Calculated properties

According to DFT-PBEsol, LaCuAl3 [I4mm] has a DOS within ~0.2 eV of EF of 0.274 states/eV per atom. At the DD-RSH-CAM level, La2SeSHF [P3m1] (1 + 1 superlattice) shows a computed electronic band gap of 3.11 eV. At the DFT-PBEsol level, Zr2MoPt [Fm-3m] shows a ΔHf of -0.57 eV atom⁻¹. At the DFT-PBEsol level, InGa2AlAs4 [Pmm2] (+0.8% biaxial strain in the (001) plane) shows a computed Eg (direct) of 0.400 eV. According to vdW-DF2, Sc2CF2 [R-3m] (+2.25% biaxial strain in the (0001) plane) (remark: without LO-TO splitting) has a highest phonon wavenumber at q = 0 (without LO–TO splitting) of 605 cm-1. At the DFT-PBEsol level, KGeSb [P3m1] (remark: without LO-TO splitting) shows a highest phonon wavenumber at q = 0 (without LO–TO splitting) of 216 cm-1. According to DFT-r2SCAN, Cs2Sb2STe2Se [P1] (remark: without LO-TO splitting) has a highest phonon wavenumber at q = 0 (without LO–TO splitting) of 337 cm-1. According to rev-vdW-DF2, YIn2SbTe6 [Pm] (remark: doubtful: it includes the strain energy of another functional's geometry) has a ΔHf of -0.48 eV atom⁻¹. At the optB86b-vdW level, YNiInSi2 [I-4m2] shows a DOS within ~0.2 eV of EF of 0.430 states/eV per atom. According to r2SCAN+rVV10, Fe8In [I4/mmm] has a total magnetic moment per atom of 2.36 μ_B/atom. According to HISS, GdIr [P63/mmc] has a V/N of 22.9 Å³ per atom. According to DFT-PBEsol, Nb2V2CN3 [P2/m] has a ΔHf of -1.05 eV atom⁻¹. At the DFT-r2SCAN level, thorianite (thorium dioxide) (at 9 GPa) shows a min. optical phonon freq. at Γ (imag. as negative) of 306.8 cm-1, an isotropic average of the lattice thermal conductivity tensor at room temperature of 26.88 W/m·K and a κl,avg (300 K, no isotope scattering) of 26.91 W/m·K. When ThO2 (Fm-3m) at ambient pressure is measured, the thermal conductivity is 10.1 W/(m K) (293 K). According to PET-OMat-S (machine-learned potential), LaLuNiCu [Amm2] has a ΔHf of -0.32 eV atom⁻¹. At the DFT-PBEsol level, hexagonal delafossite ScCuO2 (+2% uniaxial strain along [0001]) shows a V/N of 12.6 Å³ per atom. Experimentally, unstrained ScCuO2 (P63/mmc) has a volume of 12.79 Å³/atom (300 K, diffraction). According to DFT (LDA), SrCuBiF [P4/nmm] (remark: doubtful: it includes the strain energy of another functional's geometry) has a ΔHf of -1.69 eV atom⁻¹.